First-principles data

crystal	symmetry	case	theory	remark	result	expt.
chalcopyrite ZnSiAs2	I-42d	-3% biaxial strain in the (100) plane	PBEsol+U	-	volume 20.4 Å³ per atom	-
KEuCr4As4	P4/mmm	-	PBE+U	-	volume 21.6 Å³ per atom	-
Na3Cl2F	I4/mmm	on the lattice of Ag3Cl2F	PBEsol	-	lowest optical phonon at the zone centre (negative if imaginary) -95.63 cm⁻¹; mean electronic relative permittivity 2.401; long-wavelength refractive index (mean over directions) 1.550; birefringence (extraordinary less ordinary index) -0.026	-
TiVGa5	Pmc21	+2% biaxial strain in the (010) plane, other dimensions held	PBEsol	-	density of states within about 0.4 eV of the Fermi level 0.505 states/eV per atom	-
zinc-blende cadmium(II) telluride	F-43m	-	r²SCAN	-	hole mass (harmonic mean over directions) 0.207 m_e	hole mass = 0.72 mₑ (of the heavy hole)
InGaSeTe	Cm	-	MS2	-	density of states within about 0.4 eV of the Fermi level 0.398 states/eV per atom	-
cubic titanium(II) hydride	-	uniaxial strain ε = -2.4% along [111]	PET-MAD-S 1.6 (machine-learned potential)	-	energy relative to the unstrained cell 1.278 meV/atom; uniaxial stress, positive in tension -2.284 GPa	-
SiSn	Pmma	(100)-plane biaxial strain: -2.4%	vdW-DF-C09	-	energy relative to the unstrained cell 12.61 meV/atom; mean in-plane stress, positive in tension -3.143 GPa	-
In2GaAl2P5	Cm	(010)-plane biaxial strain: -3%	HSE06@PBE	-	theoretical band gap 1.94 eV	-
CdSn4S5	I4/mmm	+1.5% biaxial strain in the (001) plane	vdW-DF-C09	-	volume 24.3 Å³ per atom	-
KHfPBr2	P-6m2	-	PW91	-	mean electron mass 1.15 electron masses	-
Ti3W3Al2C4	P-3m1	-	LDA	-	volume 11.9 Å³ per atom	-
Sn2NBr	-	sheet, +1.6% uniaxial strain in its plane, at right angles to a shortest lattice vector	PW91	-	electron affinity 4.79 eV	-
CrMoO6	P4/mmm	pressure: 7.5 GPa	LDA	doubtful	volume 12.1 Å³ per atom	-
Zr8C3N5	C2/m	C2/m ordering, 46% unlike pairs	WC	-	theoretical band gap 0.00 eV	-
1T-titanium(IV) selenide	-	pressure: 1.5 GPa	optB88-vdW	-	volume 21.7 Å³ per atom	TiSe2 (P-3m1) at ambient pressure: volume = 21.80 Å³/atom (diffraction)
WMo2Si6	C222	uniaxial strain ε = +2% along [100]	PBEsol	-	volume 13.4 Å³ per atom	-
W2O3Se3	Cmm2	pressure: 0.5 GPa	PBE+D3(BJ)	-	lattice constant a 7.079 Å; lattice constant b 9.532 Å; lattice constant c 5.788 Å; density 5.549 g/cm³; mean distance to the nearest neighbour 2.037 Å; shortest distance from O to its first shell of neighbours 1.712 Å	-
Mg3ZnO4	R-3m	+0.5% uniaxial strain along [11-20]	r2SCANh	-	theoretical band gap 4.72 eV	-
TiVO4	P21/c	-	PBE	-	volume 10.3 Å³ per atom	-
VFeP2S6	C2	(001)-plane biaxial strain: +1%	HSE06	-	net moment 0.10 μB per atom	-
MnNi6Pt	P4/mmm	-	PW91	doubtful	density of states within about 0.2 eV of the Fermi level 1.526 states/eV per atom; spin polarisation near the Fermi level -29.76 %; largest spin moment on one atom 3.043 μB	-
TlGa2AlP4	Cm	pressure: 1.5 GPa	PBEsol	-	lattice constant a 13.03 Å; lattice constant b 3.920 Å; lattice constant c 6.778 Å; density 4.817 g/cm³; mean distance to the nearest neighbour 2.365 Å; mean distance from the Tl site to its 4 nearest neighbours 2.535 Å	-
TaReAl10	P312	-	PBEsol	-	energy of formation -0.21 eV per atom	-
Sc2Zn2CP2	P-6m2	-	PET-OMAD-S (machine-learned potential)	-	elastic constant C44 38.57 GPa	-
In2Al2As3P	R3m	-	SevenNet-0 (machine-learned potential)	-	energy of formation -0.37 eV per atom	-
FeCoNi2	Pmma	using the FePtNi2 cell parameters	PBEsol	-	net moment 1.46 μB per atom	-
Sn2Ge2SeTe3	Cm	uniaxial strain ε = -3% along [001]	PBE	doubtful	lattice constant a 14.60 Å; longest distance from Ge to its first shell of neighbours 3.314 Å	-
Ag2SnBr6	Fm-3m	-	LDA	-	volume 27.0 Å³ per atom	-
YBiIn2O6	P-3m1	(0001)-plane biaxial strain: +1.5%	SevenNet-l3i5 (machine-learned potential)	-	energy relative to the unstrained cell 4.060 meV/atom; mean in-plane stress, positive in tension 2.779 GPa	-
TaVWC2	R3m	using the HfVWC2 cell parameters	LDA	-	density of states within about 0.2 eV of the Fermi level 0.652 states/eV per atom	-
GaAlP2	R3m	-3% biaxial strain in the (0001) plane	PBEsol	-	energy relative to the unstrained cell 21.32 meV/atom; mean in-plane stress, positive in tension -5.726 GPa	-